First-principles data

## CaO6Sn2Sr [P4/mmm]
MS2 results
enthalpy of formation: -2.38 eV/atom

## MgI2, sheet
PET-MAD-S 1.6 (machine-learned potential) results
average two-dimensional elastic modulus E_2D: 29.75 N/m

## HgS4Se2Zn5 [Cm], +1% biaxial strain parallel to (001)
r2SCAN results
harmonic mean of the directional hole effective masses: 0.439 mₑ
E_strain: 1.816 meV per atom
mean in-plane normal stress in the tension-positive convention: 1.331 GPa

## ordered In0.5Ga0.5Te [P-6m2], +0.8% biaxial strain parallel to (0001)
PBE+D3(BJ) results
E_strain: 0.766 meV per atom
mean in-plane normal stress in the tension-positive convention: 0.559 GPa

## MoNa2O6Ti [R3], -1.5% biaxial strain parallel to (0001)
HSEsol results
calculated direct band gap: 3.351 eV

## BaHfO2S [P4/mmm], under 3 GPa pressure
GW (G0W0 from PBEsol) results
calculated VBM–CBM gap: 3.29 eV

## ordered W0.5Mo0.5Se2, 2D sheet, uniaxial strain ε_yy = +2.25%, y in-plane and ⊥ shortest lattice vector
WC results
valence band maximum below the vacuum level: 5.30 eV

## Ga4PN3 [P-43m]
r²SCAN+SOC results
arithmetic mean of the Voigt and Reuss shear moduli: 89.04 GPa
Young's modulus (Voigt–Reuss–Hill average): 223.8 GPa
elastic stiffness c11: 229.8 GPa
elastic stiffness c12: 114.7 GPa
elastic stiffness c44: 119.3 GPa
Poisson's ratio (Hill): 0.256

## LuTiAl2O6 [P4/mmm]
SevenNet-0 (machine-learned potential) results
volume: 9.7 Å3/atom

## Al4BGaN6 [P3m1]
PBEsol results
crystallographic density D_x: 3.813 g/cm³
average nearest-neighbor distance: 1.811 Å
length of lattice vector a: 3.042 Å
c-axis length: 14.81 Å
average distance from the Ga site to its 4 nearest neighbors: 1.904 Å

## CdK2O6Se2 [R-3m]
PBE0@PBE results
calculated VBM–CBM gap: 6.13 eV
experimental value: band gap 4.77 eV (powder, UV-vis diffuse reflectance)

## CNbTa [P3m1], -3% biaxial strain parallel to (11-20)
SevenNet-l3i5 (machine-learned potential) results
E_strain: 35.50 meV per atom
mean in-plane normal stress in the tension-positive convention: -13.55 GPa